First-principles data

According to r2SCAN+rVV10, CrCs2P2 (Cmcm, no. 63) has a calculated band gap of 0.0 eV.
According to HSE, GaReSi (P4/nmm, no. 129) has a calculated band gap of 0.7 eV.
According to HSE, Ba4N2Te (P2/m) has a calculated band gap of 1.0 eV.
At the HSE level, BaCuLaSe2Te (Cmcm, no. 63) shows a calculated band gap of 1.7 eV.
According to HSE, InLiP2Sr (I-4m2, no. 119) has a calculated band gap of 1.3 eV.
According to HSE, Ba2BiIO3 (P21/m, no. 11) has a calculated band gap of 4.4 eV.
According to r²SCAN, Na2WF6 (I4/mmm) has a calculated band gap of 0.8 eV.
According to r2SCAN+U, CoLi2MnO4 (P1, no. 1) has a calculated band gap of 1.3 eV.
According to GGA-PBEsol, Mn2NiSi3Y2 (P4/nmm, no. 129) has a calculated band gap of 0.0 eV.
At the HSE level, F4Lu2O3Zr (Aem2, no. 39) shows a calculated band gap of 6.0 eV.
At the HSE level, rhombohedral chromium(III) chloride shows a calculated band gap of 3.9 eV. In the lab, it shows an optical gap of 1.76 eV (single crystal, low-temperature absorbance).
At the HSE level, Lu10O23Se4 (P1, no. 1) shows a calculated band gap of 5.2 eV.
At the r2SCAN+U level, Ca4NiO5 (P21/m, no. 11) shows a calculated band gap of 3.8 eV.
At the r2SCAN+rVV10 level, Te4I2Br2 (Cm) shows a calculated band gap of 0.9 eV.
According to HSE, F11Nb2Rb2 (I4/mmm, no. 139) has a calculated band gap of 0.1 eV.
According to HSE, AuCsSe3 (C2/c, no. 15) has a calculated band gap of 1.8 eV.